Simulation summary

compound & symmetry & system & method & remark & result & measured \\
\hline
Ge1 Mn1 Zr1 & #139 & - & MACE-MPA-0 (machine-learned potential) & - & atomic volume 17 Å³/atom & - \\
Nb1 S4 Se4 W3 & #187 & - & r2SCAN+D3(BJ) & - & ρ$_{calc}$ 7.734 g/cm³; avg. NN distance r$_{NN}$ 2.474 Å; lattice constant a 3.267 Å; lattice parameter c 25.28 Å; average distance from the W site to its 6 nearest neighbors 2.459 Å & - \\
BaK2GeSSe3 & P1 & - & LDA & doubtful: it includes the strain energy of another functional's geometry & ΔH$_f$ -1.2 eV atom⁻¹ & - \\
Al5 Co2 Ir2 Ni1 & #1 & ordered P1 structure & PBEsol & - & density of electronic states g(E) within roughly 0.4 eV on either side of the Fermi level 0.418 states/eV per atom; energy relative to the ordered Cm structure -10.89 meV atom⁻¹ & - \\
Ba1 Co2 Pb2 & #139 & - & WC & - & net magnetization 0.2 μ_B/atom & - \\
Ba2 La1 O6 Ru1 & #148 & -0.8% strain applied along the [1-100] axis & vdW-DF2 & - & maximum atom-resolved spin moment 1.907 μ_B & unstrained Ba2 La1 O6 Ru1 (P-1): ordered moment = 1.96 μB (powder, for Ru, neutron diffraction) \\
ordered CsCaAs$_{0.5}$Sb$_{0.5}$ & #99 & - & r²SCAN & - & atomic volume 41 Å³/atom & - \\
Ga3Al2P2Sb3 & I-4m2 & - & MACE-MPA-0 (machine-learned potential) & without LO-TO splitting & highest optical phonon frequency at Γ 373 1/cm & - \\
ordered Hf$_{0.5}$Ti$_{0.5}$NH & #99 & - & MACE-MPA-0 (machine-learned potential) & - & atomic volume 10 Å³/atom & - \\
Li2TeF6 & P-31m & P-31m order with 67% unlike pairs & r2SCAN+D3(BJ) & - & computed bandgap energy 4.6 eV & - \\
Hf2 Pd3 Si4 & #164 & - & AM05 & - & ΔH$_f$ -0.4 eV atom⁻¹ & - \\
Co3 Ni2 Y1 & #191 & UUD spin structure & LDA & - & computed bandgap energy 0.0 eV & - \\
Cd2 Pb3 S8 Sn3 & #25 & +0.5% strain applied along the [100] axis & HSE06 & - & computed bandgap energy 0.2 eV & - \\
Ge1 Sb1 Sc1 Te4 & #8 & - & r2SCAN+rVV10 & - & average distance from the Sc site to its 6 nearest neighbors 2.959 Å & - \\
Pr1 Rb1 Se2 & #166 & at a pressure of 2 GPa & mBEEF & doubtful & density of electronic states g(E) within roughly 0.2 eV on either side of the Fermi level 0.767 states/eV per atom & - \\
Mg3Pd4Pb2 & P-3m1 & - & MACE-MPA-0 (machine-learned potential) & - & C$_{11}$ 112.4 GPa; C$_{12}$ 64.91 GPa; C$_{13}$ 46.90 GPa; C$_{33}$ 115.9 GPa; C$_{44}$ 12.67 GPa & - \\